Computed values

Crystal; Space group; System; Functional; Remark; Calculated energy band gap [eV]; experiment
tetragonal ordered Sr0.5Ca0.5F2; P4/mmm, tetragonal; -; GLLB-SC; -; 12.77; -
Ba2La2TeS3; Cm; -; r2SCAN; -; 0.00; -
MnAgZnIn; P4mm; -2.25% uniaxial strain along [110], other dimensions held; HSE06; doubtful: it relaxed to a cell whose proportions differ from the given one's by over 8%; 0.00; -
monoclinic Pb2BiNbO6; C2/m, monoclinic; on the lattice of Ba2BiNbO6; LDA; -; 1.75; -
YPO2S; P3m1; -; RS-DDH; -; 3.22; -
monoclinic SnBr2; C2/m, monoclinic; -; HSE06; -; 2.48; SnBr2 (Pnma): band gap 3.4 eV
orthorhombic PH2F3; Cmcm, orthorhombic; at 1.5 GPa; HSE06+D3; -; 8.46; -
RbScTe2; R-3m; -1% uniaxial strain along [1-100]; DD-RSH-CAM+SOC; -; 1.62; -
AlNbO4; Pnc2; +2.4% uniaxial strain along [100], other dimensions held; r²SCAN+rVV10; -; 3.49; -
rhombohedral BeZn3S4; R3m, rhombohedral; -; LMBJ; -; 4.14; -
monoclinic HfVI6; C2/m, monoclinic; +1.5% biaxial strain in the (0001) plane; mBEEF; -; 1.48; -
orthorhombic Mo2RhAl; Pmmm, orthorhombic; -; HSE06; -; 0.00; -
hexagonal Sc3ZnAl3Ge2; P-62m, hexagonal; -; HSE06; -; 0.00; -
hexagonal HfRhPt; P63/mmc, hexagonal; -; r2SCAN; -; 0.00; -
tetragonal rutile SnO2; -; +2.4% uniaxial strain along [100]; HSE06; -; 2.82; unstrained SnO2 (rutile, P42/mnm): band gap 3.8 eV (powder, UV-vis-NIR diffuse reflectance)
GaAlAs2; R-3m; -; r2SCAN; -; 0.00; -
tetragonal Ag2CdO4; I41/a, tetragonal; -; HISS; -; 2.77; -
tetragonal Sn5SSe3Te; I4mm, tetragonal; on the lattice of Pb5SSe3Te; rVV10; -; 0.31; -
rhombohedral ZrS2; R-3m, rhombohedral; +3% biaxial strain in the (0001) plane, other dimensions held; HSE06+D3(BJ); -; 1.77; unstrained ZrS2 (phase not stated): band gap 1.68 eV (single crystal, 298 K, indirect, E perpendicular to c, optical transmission)
monoclinic K2NaN9; C2/m, monoclinic; -; DD-r²SCANH; -; 7.83; -
tetragonal Zr3NbV4Ge4; I4mm, tetragonal; -; PBEsol; -; 0.00; -
Ca2Cu3; P-3m1; -; r2SCAN; -; 0.00; -
tetragonal KAgH2F4; I422, tetragonal; -; HSE06; -; 4.95; -
tetragonal Mg2Zr2Ag; I4/mmm, tetragonal; -; HSE03; -; 0.00; -
monoclinic HfWSe4; C2/m, monoclinic; -; LDA; -; 0.00; -
orthorhombic Al2O3; Pbcn, orthorhombic; -; PBEsol; -; 5.50; Al2O3 (phase not stated): band gap 9.2 eV
hexagonal TiAl2; P63/mmc, hexagonal; on the lattice of ScAl2; BEEF-vdW; -; 0.00; -
monoclinic PbGe2Te3; Cm, monoclinic; +1% biaxial strain in the (001) plane; HSE06; -; 0.85; -
Zr4VWN6; C2/m; -; PBEsol+DMFT; not the ground state; 0.00; -
rhombohedral NaScIn2Cl6; R3, rhombohedral; -; evGW@r²SCAN; -; 6.51; -
hcp Ir; -; -; vdW-DF-cx; -; 0.00; Ir (fcc, Fm-3m): band gap 0 eV (a metal, no gap)
rhombohedral YZnAsO; R-3m, rhombohedral; -; HSE06; -; 1.48; YZnAsO (P4/nmm): band gap 1.9 eV (optical)